Calculated properties

1. Au: r2SCAN meta-GGA volume 17.6 Å³/atom [measured: volume = 16.96 Å³/atom (diffraction)]
2. orthorhombic Sn2SSe (Pmn2_1), (100) surface plane, slab thickness = 6.2 Å: RPBE ionization potential 4.77 eV
3. Zn2PI, neutral Zn-site vacancy (V_Zn) (3-fold site) in a sheet, 36-atom simulation cell: HSE06 hybrid DFT (remark: doubtful) ionization potential 4.64 eV
4. rhombohedral LuInScAlO6 (R3), neutral In-on-Al antisite defect (In_Al), 40-atom supercell, referenced to the pure elements: PET-OMat-S+D3(BJ) (machine-learned potential) formation energy 3.88 eV
5. Sn2Ge2SSe3 (Pm), neutral Se vacancy (site 3 of 6), 32-atom cell, from the pure elements: DFT-LDA formation energy 2.36 eV
6. rhombohedral MgZnGe2O6 (R3), neutral native Zn interstitial (Zn_i), 40-atom supercell, referenced to the pure elements: GGA-PBEsol formation energy 4.49 eV
7. monoclinic TaReS4 (Pm), isolated sheet, layer number N = 1: PBE+D3(BJ) cleavage energy 0.54 J/m2
8. trigonal Ga2NP (P3m1), (11-20) surface plane, slab thickness = 3.5 Å: r2SCAN+D4 electron affinity 3.09 eV
9. monoclinic GeSiN2O (P2_1), (100) surface plane, slab thickness = 19.2 Å: HSE03 ionization potential 7.59 eV
10. hexagonal MoAs (P6_3/mmc), substitutional P impurity at the As site (P_As), 6.25% P doping: GGA-PBE density of states within about 0.4 eV of the Fermi level 0.479 states/eV per atom
11. tetragonal Fe2Co3Pt3 (P-4m2): r2SCAN meta-GGA density of states within about 0.4 eV of the Fermi level 0.626 states/eV per atom, spin polarisation near the Fermi level -56.21 %, largest spin moment on one atom 3.270 μB
12. orthorhombic In2GaN3 (Cmc2_1): GFN1-xTB (tight binding) shear modulus (Hill average) 34.47 GPa, Young's modulus (Hill average) 90.93 GPa
13. polar orthorhombic HfO2 (Pca2_1): HSE03 calculated smallest direct gap 5.868 eV [measured: HfO2 (phase not stated): smallest direct gap = 5.9 eV]
14. rhombohedral SrCu2Ga (R-3m), (11-20) surface plane, slab thickness = 6.4 Å: r2SCAN meta-GGA density of states within about 0.2 eV of the Fermi level 0.633 states/eV per atom
15. trigonal ZrTa2C3 (P-3m1): MACE-MPA-0 (machine-learned potential) formation energy -0.77 eV/atom
16. rhombohedral WPBr (R3m), isolated sheet, layer number N = 1: PBE+D3(BJ) (remark: doubtful) ionization potential 6.00 eV